## tetragonal BaTiO3 (space group P4mm), -1.5% biaxial strain in the (100) plane
DFT (LDA) results
remark: without LO-TO splitting
highest Γ-point phonon frequency: 515 cm^-1
measured: unstrained BaTiO3 (P4mm): highest zone-centre phonon 519 cm⁻¹ (polycrystal, Raman)

## Bi1 O14 Sb3 Si4 (space group R-3m)
MACE-MPA-0+D3(BJ) (machine-learned potential) results
remark: without LO-TO splitting
highest Γ-point phonon frequency: 701 cm^-1

## Ga1 In1 S6 Sc2 (space group P-6m2)
MACE-MPA-0 (machine-learned potential) results
remark: without LO-TO splitting
highest Γ-point phonon frequency: 385 cm^-1

## rock-salt HfN (space group Fm-3m)
DFT-PBEsol results
remark: without LO-TO splitting
highest Γ-point phonon frequency: 512 cm^-1

## VNi3GeSi3 (space group Pm)
PET-OMat-S (machine-learned potential) results
remark: without LO-TO splitting
highest Γ-point phonon frequency: 424 cm^-1

## Pt1 S6 Sn2 (space group P-3m1)
DFT (LDA) results
remark: without LO-TO splitting
highest Γ-point phonon frequency: 354 cm^-1

## Au1 Cs1 Se1 (space group Cmcm), (001)-plane biaxial strain: +0.75%
DFT-PBEsol results
remark: without LO-TO splitting
highest Γ-point phonon frequency: 234 cm^-1

## Al1 As4 Ga3 (space group P3m1), ε_[0001] = -1.5%, uniaxial
DFT-PBEsol results
remark: without LO-TO splitting
highest Γ-point phonon frequency: 371 cm^-1

## Fe3 Ni5 (space group Pm)
MACE-MPA-0 (machine-learned potential) results
remark: without LO-TO splitting
highest Γ-point phonon frequency: 271 cm^-1

## Br6 Cs1 Ge2 Rb1 (space group Pm), in the unit cell of CsRbGe2I6
DFT-PBEsol results
remark: without LO-TO splitting
highest Γ-point phonon frequency: 223 cm^-1

## As1 In6 P5 (space group C222), (001)-plane biaxial strain: -1.6%
DFT-r2SCAN results
remark: without LO-TO splitting
highest Γ-point phonon frequency: 339 cm^-1

## hcp silver (space group P6_3/mmc)
GFN1-xTB (tight binding) results
remark: without LO-TO splitting
highest Γ-point phonon frequency: 164 cm^-1

## Au2 Bi1 (space group Fd-3m), P = 0.5 GPa
DFT-PBE results
remark: without LO-TO splitting
highest Γ-point phonon frequency: 174 cm^-1

## GaSb, sheet
DFT-r2SCAN results
remark: without LO-TO splitting
highest Γ-point phonon frequency: 192 cm^-1

## Sn3Si7 (space group R3m)
DFT-r2SCAN results
remark: without LO-TO splitting
highest Γ-point phonon frequency: 486 cm^-1

## ZnO (zinc oxide) (space group F-43m), (111)-plane biaxial strain: -1%
PBEsol+D3(BJ) results
remark: without LO-TO splitting
highest Γ-point phonon frequency: 421 cm^-1
measured: unstrained ZnO (P63mc): highest zone-centre phonon 551.7 cm⁻¹ (single crystal, 10 K, inelastic neutron scattering)

## As2 Ga1 In3 N2 (space group P3m1)
MACE-MPA-0 (machine-learned potential) results
remark: without LO-TO splitting
highest Γ-point phonon frequency: 506 cm^-1

## ZnH2O2, sheet
DFT-PBEsol results
remark: without LO-TO splitting
highest Γ-point phonon frequency: 3782 cm^-1

## InGaS2 (space group P63mc)
rVV10 results
remark: without LO-TO splitting
highest Γ-point phonon frequency: 308 cm^-1

## HfGeO4 (hafnium germanate) (space group Cmmm)
PET-OMAD-S (machine-learned potential) results
remark: without LO-TO splitting
highest Γ-point phonon frequency: 791 cm^-1

## δ-AuSn (space group P6_3/mmc)
DFT-r2SCAN results
remark: without LO-TO splitting
highest Γ-point phonon frequency: 155 cm^-1

## Al1 H6 Li1 Na2 (space group Fm-3m), ε_[110] = -2%, uniaxial
DFT-PBEsol results
remark: without LO-TO splitting
highest Γ-point phonon frequency: 1665 cm^-1

## Ba2 Hf1 O4 (space group I4/mmm), P = 4 GPa
DFT-PBE results
remark: without LO-TO splitting
highest Γ-point phonon frequency: 544 cm^-1

## Hf1 Zr1 (space group P-6m2), (0001)-plane biaxial strain: +1%
DFT-PBEsol results
remark: without LO-TO splitting
highest Γ-point phonon frequency: 135 cm^-1